First-principles data

With PBE, we obtain for Al2NP (P3m1) (-2% isotropic strain within the (11-20) plane) a length of lattice vector a of 3.448 angstrom, a cell length c of 5.676 angstrom, a D_calc of 2.763 g/cm³, a ⟨dNN⟩ of 2.012 angstrom, a shortest Al–neighbor distance in the first coordination shell of 1.888 angstrom and a longest center-to-vertex distance in the Al coordination polyhedron of 2.074 angstrom.

As measured, LiF (Fm-3m) at ambient pressure has a density of 2.64 g/cm³ (single crystal, 295.4 K). As measured, LiF (NaCl structure, Fm-3m) at ambient pressure has a = 4.027 Å (299 K). Calculations on LiF (Fm-3m) (at 5 GPa) with r2SCAN yield a length of lattice vector a of 3.907 angstrom, a D_calc of 2.889 g/cm³, a ⟨dNN⟩ of 1.953 angstrom, a shortest F–neighbor distance in the first coordination shell of 1.953 angstrom, a longest center-to-vertex distance in the F coordination polyhedron of 1.953 angstrom and a change in cell volume of -5.324 %.

Calculations on high-temperature tetragonal NbPO5 with PBE yield a length of lattice vector a of 6.481 angstrom, a cell length c of 4.193 angstrom, a D_calc of 3.845 g/cm³, a ⟨dNN⟩ of 1.603 angstrom, a shortest O–neighbor distance in the first coordination shell of 1.540 angstrom and a longest center-to-vertex distance in the O coordination polyhedron of 1.760 angstrom.

With PBEsol, we obtain for ordered In0.2Ga0.4Al0.4N (Cm) (+1.6% uniaxial strain parallel to [001]) a length of lattice vector a of 16.69 angstrom, a length of lattice vector b of 3.187 angstrom, a cell length c of 4.603 angstrom, a D_calc of 5.339 g/cm³, a ⟨dNN⟩ of 1.929 angstrom and a shortest In–neighbor distance in the first coordination shell of 2.122 angstrom.

Calculations on HfVOs4 (P6_3/mmc) with PBE yield a length of lattice vector a of 5.146 angstrom and a cell length c of 16.88 angstrom.

With PBE, we obtain for ordered K0.5Na0.5ZnF3 (Fm-3m) a length of lattice vector a of 8.193 angstrom, a D_calc of 3.706 g/cm³, a ⟨dNN⟩ of 2.218 angstrom, a shortest K–neighbor distance in the first coordination shell of 2.897 angstrom and a longest center-to-vertex distance in the K coordination polyhedron of 2.897 angstrom.

With PBEsol, we obtain for Li7NbO6 (R3) a length of lattice vector a of 5.521 angstrom, a cell length c of 14.54 angstrom, a D_calc of 3.084 g/cm³, a ⟨dNN⟩ of 1.919 angstrom, a shortest Nb–neighbor distance in the first coordination shell of 1.982 angstrom and a longest center-to-vertex distance in the Nb coordination polyhedron of 2.030 angstrom.

Experimentally, unstrained Pr2O3 (La2O3 type, P-3m1) has a = 3.86, c = 6.018 Å. Experimentally, unstrained Pr2O3 (trigonal, P-3m1) has a density of 6.88 g/cm³. Calculations on hexagonal Pr2O3 (-1.5% uniaxial strain parallel to [1-100]) with PBE yield a length of lattice vector a of 3.798 angstrom, a cell length c of 6.034 angstrom, a D_calc of 7.177 g/cm³, a ⟨dNN⟩ of 2.358 angstrom, a shortest Pr–neighbor distance in the first coordination shell of 2.301 angstrom and a longest center-to-vertex distance in the Pr coordination polyhedron of 2.690 angstrom.

Experiment gives SnOS (phase not stated) a density of 5.31 g/cm³ (experimental, not X-ray). Calculations on SnOS (P2_13) with PBE yield a length of lattice vector a of 5.807 angstrom, a D_calc of 5.657 g/cm³, a ⟨dNN⟩ of 2.313 angstrom, a shortest S–neighbor distance in the first coordination shell of 2.658 angstrom and a longest center-to-vertex distance in the S coordination polyhedron of 3.290 angstrom.

With PBE, we obtain for HfTiSi4 (Amm2) a length of lattice vector a of 3.619 angstrom, a length of lattice vector b of 3.612 angstrom, a cell length c of 14.12 angstrom, a D_calc of 6.093 g/cm³ and a ⟨dNN⟩ of 2.538 angstrom.

Calculations on ordered ZnSn0.5Si0.25Ge0.25O3 (R3) (pressure: 5 GPa) with PBE yield a length of lattice vector a of 5.132 angstrom, a cell length c of 26.89 angstrom, a D_calc of 6.429 g/cm³, a ⟨dNN⟩ of 1.908 angstrom, a shortest Zn–neighbor distance in the first coordination shell of 1.970 angstrom and a longest center-to-vertex distance in the Zn coordination polyhedron of 2.008 angstrom.

With PBE, we obtain for Ruddlesden-Popper Sr3Fe2O6 (I4/mmm) (-2.4% isotropic strain within the (110) plane) a length of lattice vector a of 3.873 angstrom, a cell length c of 19.73 angstrom, a D_calc of 5.283 g/cm³, a ⟨dNN⟩ of 2.085 angstrom, a shortest O–neighbor distance in the first coordination shell of 1.923 angstrom and a longest center-to-vertex distance in the O coordination polyhedron of 1.956 angstrom.

Calculations on Na3Co2O4 (Cmcm) with PBE+U yield a length of lattice vector a of 5.691 angstrom, a length of lattice vector b of 8.127 angstrom and a cell length c of 10.38 angstrom.

With PBE+D3(BJ), we obtain for BiSb3Se6 (R3m) a length of lattice vector a of 4.054 angstrom, a cell length c of 56.28 angstrom, a D_calc of 6.516 g/cm³ and a ⟨dNN⟩ of 2.850 angstrom.

With PBEsol, we obtain for CoCuSi2 (Pmc2_1) (+1.5% isotropic strain within the (001) plane) a length of lattice vector a of 3.373 angstrom, a length of lattice vector b of 5.742 angstrom, a cell length c of 5.112 angstrom, a D_calc of 5.993 g/cm³, a ⟨dNN⟩ of 2.284 angstrom and a shortest Co–neighbor distance in the first coordination shell of 2.248 angstrom.

With rev-vdW-DF2, we obtain for SnGeBi2Te5 (R3m) (-1% isotropic strain within the (0001) plane) a length of lattice vector a of 4.308 angstrom, a cell length c of 54.92 angstrom, a D_calc of 7.038 g/cm³, a ⟨dNN⟩ of 3.020 angstrom, a shortest Ge–neighbor distance in the first coordination shell of 2.865 angstrom and a longest center-to-vertex distance in the Ge coordination polyhedron of 3.240 angstrom.

Experimentally, unstrained GeTe (R3m) has a density of 6.14 g/cm³. Experimentally, unstrained GeTe (rhombohedral distorted rocksalt, R3m) has a = 4.165, c = 10.67 Å (309 K, hexagonal setting, neutron powder diffraction). With PBEsol, we obtain for alpha-GeTe (R3m) (-0.8% isotropic strain within the (0001) plane) a length of lattice vector a of 4.129 angstrom, a cell length c of 10.54 angstrom, a D_calc of 6.406 g/cm³, a ⟨dNN⟩ of 2.822 angstrom, a shortest Ge–neighbor distance in the first coordination shell of 2.822 angstrom and a longest center-to-vertex distance in the Ge coordination polyhedron of 3.116 angstrom.

With PBEsol, we obtain for ordered Mg0.25Cd0.5Zn0.25O (P3m1) (-4.5% isotropic strain within the (0001) plane) a length of lattice vector a of 3.243 angstrom, a cell length c of 11.67 angstrom, a D_calc of 5.912 g/cm³, a ⟨dNN⟩ of 2.022 angstrom, a shortest O–neighbor distance in the first coordination shell of 1.922 angstrom and a longest center-to-vertex distance in the O coordination polyhedron of 2.174 angstrom.

With PBE, we obtain for TaNbC2 (P-6m2) (-1.2% biaxial strain in the (11-20) plane) a length of lattice vector a of 3.034 angstrom, a cell length c of 5.683 angstrom, a D_calc of 10.81 g/cm³, a ⟨dNN⟩ of 2.254 angstrom, a shortest C–neighbor distance in the first coordination shell of 2.253 angstrom and a longest center-to-vertex distance in the C coordination polyhedron of 2.269 angstrom.

Calculations on ordered MoS0.25Se1.75 (Pm) (+1% uniaxial strain parallel to [100]) with r²SCAN+D3(BJ) yield a length of lattice vector a of 5.744 angstrom, a length of lattice vector b of 3.276 angstrom, a cell length c of 12.93 angstrom, a D_calc of 6.611 g/cm³, a ⟨dNN⟩ of 2.495 angstrom and a shortest Mo–neighbor distance in the first coordination shell of 2.413 angstrom.

Calculations on BaMnFeO4 (Cmc2_1) with PBE+U yield a length of lattice vector a of 8.611 angstrom, a length of lattice vector b of 18.99 angstrom and a cell length c of 5.540 angstrom.

With PBE, we obtain for Hf2ZrNbO8 (Pmm2) (+1% isotropic strain within the (001) plane) a length of lattice vector a of 3.627 angstrom, a length of lattice vector b of 3.627 angstrom, a cell length c of 10.36 angstrom, a D_calc of 8.153 g/cm³, a ⟨dNN⟩ of 2.071 angstrom and a shortest O–neighbor distance in the first coordination shell of 2.054 angstrom.

Measurements on Hf2Cu (I4/mmm) find a = 3.17, c = 11.133 Å (X-ray powder diffraction). With PBEsol, we obtain for MoSi2-type Hf2Cu (I4/mmm) a length of lattice vector a of 3.134 angstrom, a cell length c of 11.01 angstrom, a D_calc of 12.92 g/cm³, a ⟨dNN⟩ of 2.803 angstrom, a shortest Cu–neighbor distance in the first coordination shell of 2.803 angstrom and a longest center-to-vertex distance in the Cu coordination polyhedron of 3.134 angstrom.

As measured, LaMnSi2 (Cmcm) has a = 4.191, b = 17.68, c = 4.073 Å (293 K, diffraction, on the paper's own axes). Calculations on LaMnSi2 (Cmcm) (+3.6% isotropic strain within the (100) plane) with PBE yield a length of lattice vector a of 4.039 angstrom, a length of lattice vector b of 18.37 angstrom, a cell length c of 4.171 angstrom, a D_calc of 5.367 g/cm³, a ⟨dNN⟩ of 2.602 angstrom and a shortest Mn–neighbor distance in the first coordination shell of 2.401 angstrom.

With PBEsol, we obtain for SnSiGe2 (R3m) (+2.4% uniaxial strain along [0001]) a length of lattice vector a of 4.099 angstrom, a cell length c of 41.52 angstrom, a D_calc of 4.816 g/cm³, a ⟨dNN⟩ of 2.496 angstrom, a shortest Sn–neighbor distance in the first coordination shell of 2.587 angstrom and a longest center-to-vertex distance in the Sn coordination polyhedron of 2.691 angstrom.

Calculations on MoCrSb4 (P2) with PBE yield a length of lattice vector a of 6.150 angstrom, a length of lattice vector b of 3.294 angstrom, a cell length c of 7.006 angstrom, a D_calc of 7.430 g/cm³, a ⟨dNN⟩ of 2.728 angstrom and a conventional unit cell angle β of 90.28 deg.

With PBE, we obtain for a freestanding sheet of ZrSn3S8 (uniaxially strained in-plane by +0.75%, normal to a shortest lattice vector) a length of lattice vector a of 3.680 angstrom, a length of lattice vector b of 12.95 angstrom, a ⟨dNN⟩ of 2.579 angstrom, a geometric thickness (center to center of the outermost atoms) of 2.994 angstrom, a shortest Zr–neighbor distance in the first coordination shell of 2.570 angstrom and a longest center-to-vertex distance in the Zr coordination polyhedron of 2.634 angstrom.

With PBEsol, we obtain for Hf3NiSi4 (Pm) (+1.5% biaxial strain in the (010) plane) a length of lattice vector a of 5.159 angstrom, a length of lattice vector b of 3.719 angstrom, a cell length c of 6.807 angstrom, a D_calc of 9.145 g/cm³, a ⟨dNN⟩ of 2.473 angstrom and a shortest Hf–neighbor distance in the first coordination shell of 2.629 angstrom.

With PBE+U, we obtain for Co2NiZn7O10 (P3m1) a length of lattice vector a of 3.274 angstrom and a cell length c of 26.65 angstrom.

With PBE, we obtain for Co4NiAl5 (P4/m) (-3.6% isotropic strain within the (001) plane) a length of lattice vector a of 6.187 angstrom, a cell length c of 3.030 angstrom, a D_calc of 6.146 g/cm³, a ⟨dNN⟩ of 2.467 angstrom, a shortest Al–neighbor distance in the first coordination shell of 2.462 angstrom and a longest center-to-vertex distance in the Al coordination polyhedron of 3.030 angstrom.

With PBE+U, we obtain for Gd6Zn23Ge (Fm-3m) a length of lattice vector a of 12.94 angstrom.

With PBEsol, we obtain for RuCoNiSi6 (P3m1) a length of lattice vector a of 3.804 angstrom, a cell length c of 9.599 angstrom, a D_calc of 5.346 g/cm³, a ⟨dNN⟩ of 2.312 angstrom, a shortest Si–neighbor distance in the first coordination shell of 2.257 angstrom and a longest center-to-vertex distance in the Si coordination polyhedron of 2.948 angstrom.